DFT results

Calculations on the (11-20) surface of Al2PAs (R3m) (7.9 Å film) with PBEsol yield an EA of 4.4 eV.
With r2SCAN, we obtain for a neutral Bi-on-Sb antisite in a sheet of SnBiSbTe4 (28-atom cell) (remark: doubtful) an EA of 4.2 eV.
Calculations on a sheet of 1T-PtSe2 (P-3m1) (2 layers) with LDA yield an EA of 4.9 eV.
With LDA, we obtain for the (010) surface of Ga₂AlP₂As (Cm) (7.8 Å thick) an EA of 4.4 eV.
With HSE06@PBE, we obtain for the (100) surface of Ba₂CaB₂O₆ (C2/m) (12.6 Å thick) an EA of 0.8 eV.
Calculations on a two-dimensional crystal of ordered Mg₀.₅Cd₀.₅Cl₂ (C2/m) (1L) with HSE06 yield an EA of 3.2 eV.
Calculations on the (112̄0) surface of 2H-cuprous aluminate (P6₃/mmc) (7.2 Å thick) with optB88-vdW yield an EA of 3.5 eV.
With LDA, we obtain for the (112̄0) surface of Zn₃S₂Se (R3m) (5.8 Å thick) an EA of 3.3 eV.
With HSE06@PBE, we obtain for the (112̄0) surface of Ga₂AlSb₃ (P3m1) (6.6 Å thick) an EA of 4.4 eV.
Calculations on the (100) surface of ThSbTe (P4/nmm) (8.8 Å film) with PBEsol yield an EA of 3.9 eV.
In experiments on Ta2O5 (phase not stated), the electron affinity is 3.2 eV. Calculations on the (010) surface of tantala (Cmmm) (6.6 Å thick) with HSE06@PBE yield an EA of 3.1 eV.
When GeSe (Pnma) is measured, the electron affinity is 4.27 eV (ionisation energy less the band gap). Calculations on the (112̄0) surface of rhombohedral germanium selenide (15.7 Å thick) with PBEsol yield an EA of 4.3 eV.
With PBE, we obtain for the (101̄0) surface of hexagonal diamond (carbon) (film thickness: 8.7 Å, termination: H) an EA of 0.9 eV.
Calculations on the (100) surface of LaSH (P4/nmm) (16.3 Å thick) with HSE06@PBE yield an EA of 2.7 eV.
Experiment gives La2O3 (P-3m1) an electron affinity of 1.9 eV. Calculations on the (101̄1) surface of hexagonal lanthana (8.9 Å thick) with vdW-DF2 yield an EA of 0.8 eV.
Calculations on a two-dimensional crystal of antimony sulfide (R3̄m) (number of layers: 3) with PBE+D3 yield an EA of 5.0 eV.
Calculations on the (100) surface of Mg₂SnSiN₄ (I4̄) (11.8 Å thick) with r²SCAN+D3(BJ) yield an EA of 5.1 eV.
Calculations on an As atom occupying a S lattice site (As_S) in a sheet of Al₄Te₂SeS (1 out of 4) with PBE+rVV10L (remark: doubtful) yield an EA of 5.0 eV.
With PBEsol, we obtain for a two-dimensional crystal of ordered GeS₀.₅Se₀.₅ an EA of 3.4 eV.
With PBEsol, we obtain for a two-dimensional crystal of Si₄H (chlorine replacing the outermost hydrogen) an EA of 4.9 eV.
Calculations on the (110) surface of LaOBiTe₂ (P4/nmm) (4.2 Å thick) with HSE06 (remark: doubtful: the cells may differ in a second way, such as a distortion that only some of them made, so their differences needn't come from the stated change) yield an EA of 4.0 eV.
Calculations on the (010) surface of In2GaP2As (Imm2) (6.1 Å film) with vdW-DF-C09 yield an EA of 4.4 eV.
With LDA, we obtain for a two-dimensional crystal of GeSc₂Te₄ an EA of 4.8 eV.
Calculations on the (110) surface of zinc-blende boron phosphide (F4̄3m) (11.3 Å thick) with PBEsol yield an EA of 5.4 eV.